Crystal & Symmetry & Case & Method & Remark & Calculated band gap [eV] & observed \\
\hline
triclinic AsP$_3$ & P1 & - & optB88-vdW & doubtful: it relaxed to a cell whose proportions differ from the given one's by over 8% & 0.00 & - \\
orthorhombic Ta$_2$Nb$_2$CN & Imm2 & at the lattice parameters of Ta$_2$Mo$_2$CN & DFT-PBEsol & - & 0.00 & - \\
monoclinic Ca$_2$In$_3$GaTe$_8$ & Pm & +2.4% (010) biaxial strain & r²SCAN+D4 & - & 1.10 & - \\
monoclinic ordered Ga$_{0.5}$Al$_{0.5}$N & C2/m & - & DFT-PBEsol & - & 2.20 & - \\
orthorhombic La$_4$RuAu & Cmmm & - & DFT-r2SCAN & - & 0.00 & - \\
Hf4AlC2Te & P-6m2 & - & DFT-HSE06 & - & 0.00 & - \\
Al3Ga2Sb2As3 & Cm & +0.5% biaxial strain in the (001) plane & DFT-HSE06 & - & 1.52 & - \\
rhombohedral La$_6$BiS$_{12}$ & R$\bar{3}$ & - & DFT-r2SCAN & - & 0.00 & - \\
tetragonal MgBeSi$_2$As$_4$ & I$\bar{4}$ & - & SCAN0 & - & 2.60 & - \\
zincblende magnesium telluride & - & +1% [001] uniaxial strain & GW (G0W0@r²SCAN) & - & 3.99 & unstrained MgTe (zincblende, F-43m): band gap = 3.4 eV (direct, low temperature) \\
monoclinic TiY$_3$N$_4$ & Pm & - & DFT-r2SCAN & - & 0.00 & - \\
tetragonal InAl$_2$NAs$_2$ & I$\bar{4}$m2 & +3% (001) biaxial strain & TPSSh & - & 0.60 & - \\
V2CSi & Pmn21 & on the lattice of Mo2CSi & DFT-r2SCAN & - & 0.00 & - \\
trigonal BaCdO$_2$ & P3$_1$21 & - & CAM-B3LYP & - & 5.93 & - \\
monoclinic Zn$_2$Si$_2$PAs$_3$ & C2 & +3% (001) biaxial strain & DD-RSH-CAM & - & 1.61 & - \\
orthorhombic In$_3$Ga$_2$PAs$_4$ & Imm2 & - & optPBE-vdW & - & 0.00 & - \\
GaPO4 & Cmcm & on the lattice of GaVO4 & DFT-HSE06 & - & 4.31 & unstrained GaPO4 (P3121): band gap = 7.1 eV \\
cubic ordered Ti$_{0.5}$Zr$_{0.5}$Mo$_2$ & F$\bar{4}$3m & - & DFT-HSE06 & - & 0.00 & - \\
NaNbS2 & P63/mmc & on the lattice of NaNbSe2 & DFT-PBEsol & - & 0.30 & - \\
orthorhombic Mo$_4$Ir$_3$Pt & Cmm2 & - & DFT-HSE06 & - & 0.00 & - \\
orthorhombic RuIr$_2$Zn$_6$Pd$_3$ & Cmmm & - & DFT-r2SCAN & - & 0.00 & - \\
monoclinic KLaSn$_2$O$_6$ & C2/m & - & DFT-r2SCAN & - & 3.21 & - \\
Bi2O2Se & I4/mmm & +1.5% shear strain between [001] and [110] & PBE0 & - & 1.77 & - \\
cubic Sn$_3$InO & Pm$\bar{3}$m & -2% (001) biaxial strain & DFT-HSE06 & - & 0.00 & - \\
TaWMoC3 & R3 & - & DFT-HSE06 & - & 0.00 & - \\
orthorhombic SrClI & Pnma & - & SCAN0 & - & 5.80 & - \\
tetragonal LiCd$_2$InSe$_4$ & I$\bar{4}$2m & - & DFT-HSE06 & - & 2.08 & - \\
trigonal Rb$_2$LiIrI$_6$ & P$\bar{3}$m1 & at 1 GPa & MS2 & - & 1.68 & - \\
alpha-elemental tin & Fd$\bar{3}$m & - & HSE12s & - & 0.00 & band gap = 0.0 eV (α, 300 K) \\
hexagonal Hf$_4$InGaO$_2$ & P$\bar{6}$m2 & - & DFT-HSE06 & - & 0.00 & - \\
monoclinic Mg$_2$Zn$_3$Se$_3$Te$_2$ & Cm & - & DD-RSH-CAM+SOC & - & 2.55 & - \\
cubic NiAlSb & F$\bar{4}$3m & - & HISS & - & 0.00 & - \\